Simulation summary

tetragonal NaBiWMoO8 (space group I-4, No. 82)
functional: DFT-r2SCAN
mean atomic volume: 13.2 Å³/atom

orthorhombic LaPdAl (space group Pbcm, No. 57)
functional: DFT-r2SCAN
mean atomic volume: 21.9 Å³/atom

hexagonal Zr3RhPt2Zn3 (space group P-62m, No. 189)
functional: DFT-r2SCAN
mean atomic volume: 17.1 Å³/atom

SnWO4 (space group Cmmm)
functional: DFT-r2SCAN
mean atomic volume: 11.8 Å³/atom
experiment: SnWO4 (Pnna): volume = 13.65 Å³/atom (diffraction)

rhombohedral Rb4MnBr6 (space group R-3c, No. 167)
functional: r2SCAN+U+rVV10
mean atomic volume: 35.0 Å³/atom

monoclinic NaCoNbS3 (space group P21/m, No. 11)
functional: DFT-r2SCAN
mean atomic volume: 18.4 Å³/atom

Rb3PaSn2S6 (space group C2/m)
functional: r2SCAN+rVV10
mean atomic volume: 28.3 Å³/atom

Sc3Te4 (space group R3m)
functional: r2SCAN+rVV10
mean atomic volume: 28.7 Å³/atom

C5H5BrCuIN2 (space group P21/c)
functional: r2SCAN+rVV10
mean atomic volume: 12.7 Å³/atom
experiment: volume = 13.26 Å³/atom (180 K, diffraction)

cubic ScRhPdZn (space group F-43m, No. 216)
functional: DFT-r2SCAN
mean atomic volume: 15.1 Å³/atom

tetragonal Ni2Zn3 (space group P4/mmm, No. 123)
functional: DFT-r2SCAN
mean atomic volume: 12.0 Å³/atom

monoclinic Mo3Al2GeSi3 (space group C2, No. 5)
functional: DFT-r2SCAN
mean atomic volume: 14.2 Å³/atom

Ac3AlVS7 (space group P63)
functional: DFT-r2SCAN
mean atomic volume: 24.6 Å³/atom

monoclinic C5H4N4O (space group P21/c, No. 14)
functional: r2SCAN+rVV10
mean atomic volume: 9.4 Å³/atom
experiment: volume = 10.12 Å³/atom (292 K, diffraction)

hexagonal NpPt3 (space group P63/mmc, No. 194)
functional: DFT-r2SCAN
mean atomic volume: 17.8 Å³/atom

Fe4Ni (space group I4/m)
functional: DFT-r2SCAN
mean atomic volume: 11.6 Å³/atom